Calculated properties

The (001) facet of BaLa3Pr2Ni6 in P21/m, #11 (non-spin-polarized) was studied in r²SCAN, where its WF equals 2.06 eV.

La2Ni2In in Cmmm, #65 was studied in r²SCAN, where its formation energy per atom equals -0.45 eV atom⁻¹.

Within VASP (PBEsol with hybrid band edges), GeO2 with 45% SnO2, doped with 10^15.6 cm⁻³ Al, grown at 700 °C with anion share 1 and 10^0 bar of hydrogen, annealed at 700 °C (remark: hydrogen from H2 or its compound with the anion, whichever gives it the lower chemical potential) is found to have a thermal ionisation energy of the acceptor of 0.632 eV.

Within r2SCAN+rVV10, Zr2TlN MAX phase is found to have a cell volume per atom of 17.5 Å^3/atom.

Within r2SCAN+rVV10, CsAu4InS4 in P-421c, #114 is found to have a ρ_calc of 6.85 g/cm3 and a cohesive energy (E_coh) of 3.56 eV atom⁻¹.

La5Sn3 in I4/mcm, #140 was studied in GGA-PBE, where its cell volume per atom equals 32.7 Å^3/atom.

Li2NiO3 in C2/m, #12 was studied in r²SCAN, where its bulk modulus equals 134 GPa.

Within r²SCAN, BaHgF4 in C2/m, #12 is found to have a formation energy per atom of -2.85 eV atom⁻¹.

Within GGA-PBEsol, zircon-type neodymium chromate(V) is found to have a cell volume per atom of 14.2 Å^3/atom. When NdCrO4 (I41/amd) is measured, the volume is 14.22 Å³/atom (diffraction).

Within r²SCAN, VNi2Pd4Pt3 in Pm, #6 is found to have a maximum local magnetic moment of 1.25 Bohr magnetons, a magnetic polarization J of 0.12 T and a magnitude of the spin polarisation P at the Fermi energy of 36 %.

calcium fluoroberyllate (CaBeF4) in P6222, #180 was studied in r²SCAN, where its ρ_calc equals 2.43 g/cm3, its ΔE vs. competing phases equals 41 meV atom⁻¹ and its cohesive energy (E_coh) equals 5.43 eV atom⁻¹.

Li3AgO2 in Ibam, #72 was studied in r²SCAN, where its ρ_calc equals 4.26 g/cm3, its ΔE vs. competing phases equals 86 meV atom⁻¹ and its cohesive energy (E_coh) equals 3.68 eV atom⁻¹.

Within our DFT code (PBEsol), Ge: the Ge(001) surface with 1 O, 2 P and 2 H added, structure 0dcc43 is found to have a ΔE vs. initial structure of -2.99 eV.

The (112) facet of LaPd2B2C in I4/mmm, #139 was studied in r²SCAN, where its E_surf equals 1.18 J/m2.

LiGaGeO4 in P4122, #91 was studied in G0W0@r2SCAN, where its calculated G0W0 band gap equals 5.78 eV.

Within r²SCAN, the (001) facet of CrTh2N3 in Immm, #71 is found to have a WF of 1.97 eV.

GaAs:Be ([Be] = 10^19.85 cm⁻³, growth temperature 850 °C, anion share 0.5) was studied in VASP (PBEsol with hybrid band edges) (remark: in holes, at the solubility limit), where its log10 of the doping limit per cubic centimeter equals 20.03.

Ru3SiP in P3m1 was studied in r²SCAN, where its ρ_calc equals 8.69 g/cm3, its cohesive energy (E_coh) equals 5.81 eV atom⁻¹ and its density of states at the Fermi level equals 0.837 per eV per atom.

BaGaGe in P63/mmc, #194 was studied in r2SCAN+rVV10, where its calculated band gap equals 0.00 eV.

Au2ZrCl6 in C2/m, #12 was studied in r2SCAN+rVV10, where its net magnetic moment μ equals 0.00 μB per atom.

Within r²SCAN, TiCo2Ni in P4/mmm, #123 is found to have a net magnetic moment μ of 0.45 μB per atom.

Within r²SCAN, CaPd7Sb in P4/mmm, #123 is found to have a net magnetic moment μ of 0.00 μB per atom.

Within r2SCAN+rVV10, beryllium chromate (BeCrO4) in I-4, #82 is found to have a ρ_calc of 2.55 g/cm3, a ΔE vs. competing phases of 20 meV atom⁻¹ and a cohesive energy (E_coh) of 5.29 eV atom⁻¹.

Pr2Ir3Ge5 in Ibam, #72 (non-spin-polarized) was studied in r²SCAN, where its cell volume per atom equals 18.7 Å^3/atom.

Within LDA, LaCuGaGe2 in I4mm, #107 is found to have a ρ_calc of 7.55 g/cm3 and a density of states at the Fermi level of 0.27 per eV per atom.

Within r²SCAN, Y3Rh2ZnSn3 in P-62m, #189 is found to have a formation energy per atom of -0.80 eV atom⁻¹.

BaLa2O2F4 in P4/nmm was studied in r2SCAN+rVV10, where its ρ_calc equals 5.69 g/cm3, its ΔE vs. competing phases equals 17 meV atom⁻¹ and its cohesive energy (E_coh) equals 6.41 eV atom⁻¹.

Within VASP (PBEsol with hybrid band edges), GaAs:Mg ([Mg] = 10^20.65 cm⁻³, growth temperature 900 °C, anion share 0.7) is found to have a log₁₀(p/cm⁻³) of 19.39, a decimal logarithm of the compensation charge density in cm⁻³ of 20.16, a log₁₀ of the solubility C_sol in cm⁻³ of 19.03 and a supersaturation (μ − μ_sat) of 0.370 eV.

the NbC/HfO2 (2.15 nm)/SiO2 (0.4 nm) stack with 1 Al and 2 Zr in the cap plane, 3 vacancies in the oxygen plane, 4 vacancies in the contact plane and 2 N in the second plane was studied in GGA-PBE, where its W_sep equals 7.88 J/m2.

tristrontium silicate (Sr3SiO5) in I4/mcm, #140 was studied in r²SCAN, where its formation energy per atom equals -3.21 eV atom⁻¹.

CsTlGe2Cl6 in R3, #146 was studied in r2SCAN+rVV10, where its formation energy per atom equals -1.33 eV atom⁻¹.

Within our DFT code (LDA), solute Sb in host Ag (T = 500 °C, +0.9 GPa applied) (remark: positive pressure is hydrostatic tension) is found to have a solute–vacancy exchange barrier of 0.530 eV, a solute relaxation volume of 7.70 Å^3, a Q (impurity diffusion) of 1.53 eV and a log10 impurity diffusivity [cm^2/s] of -11.92.